Computed values

[PW91] alpha-Rh2O3, +3% biaxial strain in the (0001) plane (remark: doubtful: the gap is so narrow that the bands may be inverted): average electron effective mass = 1.95 m0
[DFT-LDA] Bi2S3, freestanding sheet, +3% uniaxial strain along a shortest lattice vector: strain energy per atom = 5.455 meV atom⁻¹, uniaxial membrane stress (negative in compression) = 2.109 N/m
[rev-vdW-DF2] SnMgO2 (space group Pm): density = 4.708 g/cm³, mean nearest-neighbour distance = 2.020 angstrom, a-axis lattice constant = 3.542 angstrom, b = 3.410 angstrom, lattice parameter c = 5.268 angstrom, ∠(a, c) of the conventional cell = 104.0 degrees
[PET-OMAD-S (machine-learned potential)] Ge5STe4 (space group Cm), -1.2% biaxial strain in the (001) plane: volume per atom = 24.6 A^3/atom
[PET-MAD-S 1.6 (machine-learned potential)] HgPbSe2, freestanding sheet, +0.75% biaxial strain in its plane: lowest ω_opt(Γ) (< 0 if imaginary) = 11.79 cm⁻¹
[HSEsol] BiSbSeTe2, sheet, -1% biaxial strain in its plane: calculated bandgap = 1.16 eV
[GW (G0W0 from PBE)] antifluorite Na2Se (space group Fm-3m), +2% uniaxial strain along [001]: calculated bandgap = 3.41 eV
[DFT-LDA] WC (space group P63mc): volume per atom = 11.6 A^3/atom [lab value: WC (P-6m2): volume 10.38 Å³/atom (diffraction)]
[GGA-PBEsol] CuRuNb2 (space group P4mm): calculated bandgap = 0.00 eV
[GGA-PBEsol] BiSrSbO6 (space group P312), at 5 GPa: static k value = 10.0
[WC] PtIr (space group R-3m), +1.5% biaxial strain in the (10-10) plane: near-Fermi-level density of states (DOS, window half-width ≈ 0.2 eV) = 1.413 states/eV per atom, ⟨vF⟩ = 4.575 10⁵ m/s
[GGA-PBE] CrTiN2 (space group P3m1), +0.75% uniaxial strain along [0001]: volume per atom = 11.5 A^3/atom